{"compound": "orthorhombic Ca2Si", "measured": "formation enthalpy -168 kJ/mol (powder, 298 K, Knudsen effusion mass spectrometry and microbalance)", "method": "DFT (r2SCAN)", "E_f [eV per atom]": -0.55}